{"compound": "Ca3GeO", "space_group": "Pm-3m", "system": "in the unit cell of Ca3PbO", "method": "DFT-HSE06", "theoretical E_g [eV]": 0.65, "experimental value": "unstrained Ca3GeO (Imma): band gap = 0.8 eV (powder, diffuse reflectance)"}
{"compound": "ordered Mg0.375Cd0.625Se0.25Te0.75", "space_group": "R3m", "method": "PBE0", "theoretical E_g [eV]": 2.15}
{"compound": "Mg2ZnO3", "space_group": "I4/mmm", "system": "+0.8% uniaxial strain parallel to [100]", "method": "DFT-PBEsol", "theoretical E_g [eV]": 2.32}
{"compound": "ordered Mg0.5Zn0.5Al2O4", "space_group": "F-43m", "system": "+2.25% (001) biaxial strain", "method": "PBE0@PBE", "theoretical E_g [eV]": 6.68}
{"compound": "Sr2Cu3O4Br2", "space_group": "I4/mmm", "system": "-1% uniaxial strain parallel to [001]", "method": "DFT-PBEsol", "theoretical E_g [eV]": 0.00}
{"compound": "Ge2Bi2Te5", "space_group": "Cm", "system": "+1% biaxial strain in the (100) plane", "method": "PBE0@PBE", "remark": "doubtful: the step to a band edge, which was taken from another method's bands, may not hold here", "theoretical E_g [eV]": 1.24}
{"compound": "FeCoNi", "space_group": "Imm2", "system": "+3% (001) biaxial strain", "method": "DFT-PBE", "theoretical E_g [eV]": 0.00}
{"compound": "ordered Sn0.5Ge0.5O2", "space_group": "Cmmm", "method": "DFT-PBE", "theoretical E_g [eV]": 0.63}
{"compound": "ordered W0.25Mo0.75S0.5Te1.5", "space_group": "Imm2", "method": "rev-vdW-DF2", "theoretical E_g [eV]": 0.48}
{"compound": "Au2O3", "space_group": "Fdd2", "method": "LAK", "theoretical E_g [eV]": 1.26}
{"compound": "HfSi3C4", "space_group": "P3m1", "system": "P = 5 GPa", "method": "LAK", "theoretical E_g [eV]": 1.31}
{"compound": "GaN", "space_group": "I-4m2", "system": "in the unit cell of MnN", "method": "DFT-PBE", "theoretical E_g [eV]": 2.61, "experimental value": "unstrained GaN (wurtzite, P63mc): band gap = 3.4 eV (at Γ)"}
{"compound": "AlTaO4", "space_group": "P-4m2", "method": "HSE06@PBE", "theoretical E_g [eV]": 5.05}
{"compound": "SnSb2Se2Te2", "space_group": "R-3m", "system": "+1.6% biaxial strain in the (0001) plane", "method": "DFT-r2SCAN", "theoretical E_g [eV]": 0.00}
{"compound": "InAlO3", "space_group": "P63/mmc", "method": "DFT-HSE06", "theoretical E_g [eV]": 4.02}
{"compound": "CdMn3Te4", "space_group": "P-3m1", "method": "DFT-PBE", "theoretical E_g [eV]": 0.00}
{"compound": "Ag2CuSn", "space_group": "Pmn21", "system": "at 20 GPa", "method": "DFT (LDA)", "theoretical E_g [eV]": 0.00}
{"compound": "ordered Na0.5Li0.5Cl", "space_group": "P4/mmm", "system": "biaxially strained by -4.5% in the (001) plane, cell otherwise fixed", "method": "DFT-PBE", "theoretical E_g [eV]": 5.83}
{"compound": "ordered SnHf0.5Zr0.5O3", "space_group": "R3m", "method": "DFT-PBE", "theoretical E_g [eV]": 2.73}
{"compound": "wurtzite BN", "system": "+3% uniaxial strain parallel to [0001]", "method": "DFT-r2SCAN", "theoretical E_g [eV]": 5.76, "experimental value": "unstrained BN (phase not stated): band gap = 6.0 eV (indirect)"}
{"compound": "NbWMo3", "space_group": "Fmm2", "system": "biaxially strained by +2% in the (001) plane, cell otherwise fixed", "method": "DFT-r2SCAN", "theoretical E_g [eV]": 0.00}
{"compound": "cristobalite-type BPO4", "method": "PBEsol+D3(BJ)", "theoretical E_g [eV]": 7.42}
{"compound": "Sn2Ge2SSe3", "space_group": "Pm", "method": "rev-vdW-DF2", "theoretical E_g [eV]": 0.48}
{"compound": "CdZn2Se3", "space_group": "P3m1", "system": "+1% uniaxial strain parallel to [11-20]", "method": "PBE0@PBE", "theoretical E_g [eV]": 2.39}
{"compound": "orthorhombic perovskite BaTiO3", "method": "DFT-PBEsol", "theoretical E_g [eV]": 2.10, "experimental value": "BaTiO3 (tetragonal, P4mm): band gap = 3.3 eV"}
{"compound": "RuFe3Si4", "space_group": "R3", "method": "DFT-HSE06", "remark": "doubtful: the step to a band edge, which was taken from another method's bands, may not hold here", "theoretical E_g [eV]": 1.22}
{"compound": "ordered SrZr0.5Ti0.5O3", "space_group": "Pmm2", "method": "DFT-PBEsol", "theoretical E_g [eV]": 2.46}
{"compound": "HfSiC2", "space_group": "P3m1", "method": "HSE06@PBE", "theoretical E_g [eV]": 1.89}
{"compound": "delta-MoN", "space_group": "P63mc", "method": "PBE+D2", "theoretical E_g [eV]": 0.00, "experimental value": "band gap = 0 eV (a metal, no gap)"}
{"compound": "ordered W0.5Mo0.5S2", "space_group": "P-6m2", "system": "+2% uniaxial strain parallel to [1-100]", "method": "PBE+D3(BJ)", "theoretical E_g [eV]": 0.79, "experimental value": "unstrained W0.5Mo0.5S2 (alloy, P63/mmc): band gap = 1.4 eV (photoluminescence at ambient conditions)"}
{"compound": "ordered Ta0.5Nb0.5N", "space_group": "P3m1", "system": "+2% uniaxial strain parallel to [11-20]", "method": "rSCAN", "theoretical E_g [eV]": 0.00}
{"compound": "ordered AlP0.5Sb0.5", "space_group": "P3m1", "method": "DFT-HSE06", "theoretical E_g [eV]": 0.92}